Computed values

1. Zr2P3S (No. 99): r2SCAN+rVV10 cell volume per atom 17 A^3/atom
2. Hg2O2·H2O (P21): r2SCAN+D4 cell volume per atom 14 A^3/atom
3. Re2Al3Si (No. 99): DFT-PBEsol cell volume per atom 14 A^3/atom
4. titanium(IV) sulfide (No. 166): vdW-DF3-opt2 cell volume per atom 20 A^3/atom [lab value: TiS2 (C2/m): volume = 39.12 Å³/atom (diffraction)]